Simulation summary

formula & symmetry & case & experimental value & method & volume [A^3/atom] \\
\hline
CP$_4$Zr$_4$ & I4/mmm, no. 139 & - & - & MACE-MPA-0 (machine-learned potential) & 24 \\
Cl$_8$MnNa$_6$ & Fm-3m, no. 225 & under uniaxial strain of -3% in the [110] direction & unstrained Cl8MnNa6 (Fm-3m): volume = 23.59 Å³/atom (diffraction) & PBEsol & 23 \\
N$_2$TaV & Imm2, no. 44 & - & - & r2SCAN & 10 \\
ordered AlP$_{0.5}$As$_{0.5}$ & R3m, no. 160 & - & - & LDA & 21 \\
γ-indium(II) selenide & R3m, no. 160 & under uniaxial strain of -2% in the [0001] direction & - & PBE+D3(BJ) & 29 \\
Ga$_3$Lu & Pm-3m, no. 221 & - & volume = 18.11 Å³/atom (diffraction) & LDA & 17 \\
GaP (gallium(III) phosphide) & - & - & volume = 20.24 Å³/atom (diffraction) & PET-MAD-S 1.6 (machine-learned potential) & 20 \\
VMn3O6 & Cmmm & - & - & PBE+U & 11 \\
Pt (platinum) & - & - & volume = 15.08 Å³/atom (diffraction) & PET-OMAD-S (machine-learned potential) & 15 \\
NbO$_8$Ta$_2$W & P2/m, no. 10 & - & - & PET-OMAD-S (machine-learned potential) & 11 \\
β-trisilicon tetranitride & P6$_3$/m, no. 176 & under uniaxial strain of -1% in the [0001] direction & unstrained Si3N4 (P63/m): volume = 10.40 Å³/atom (295 K, diffraction) & LDA & 10 \\
GeSiO4 & P63 & P3 order with 100% unlike pairs & - & SevenNet-0 (machine-learned potential) & 17 \\
LuAlO3 & R32 & - & - & MACE-MPA-0+D3(BJ) (machine-learned potential) & 11 \\
Ti (titanium) & Im-3m, no. 229 & - & volume = 17.68 Å³/atom (298 K, diffraction) & PBE & 17 \\
ZrPtSe4 & P-3m1 & +1.6% biaxial strain in the (0001) plane & - & PBE+D3(BJ) & 23 \\
MoSi$_2$Ti & Pmm2, no. 25 & ε$_{biax}$ = -1.5% in the (001) plane & - & r2SCAN & 14 \\
hexagonal tungsten mononitride & P-6m2, no. 187 & - & volume = 10.23 Å³/atom (diffraction) & PBE+SOC & 10 \\
BaMgFeH6 & F-43m & - & - & LDA & 10 \\
O$_4$TiW & P2$_1$/c, no. 14 & under uniaxial strain of -2% in the [100] direction & - & PBE & 11 \\
HgSe$_2$Sn & Cm, no. 8 & ε$_{biax}$ = +1% in the (001) plane & - & PBE+D3(BJ) & 26 \\
ordered Ga$_{0.5}$Al$_{0.5}$P & R3m, no. 160 & under uniaxial strain of -1.5% in the [1-100] direction & - & PET-OMAD-S (machine-learned potential) & 20 \\
Si4Ge3C & P-43m & - & - & LDA & 18 \\
ScGaSb2 & P3m1 & - & - & PW91 & 33 \\
Ga$_3$P$_2$Sb & P3m1, no. 156 & - & - & LDA & 22 \\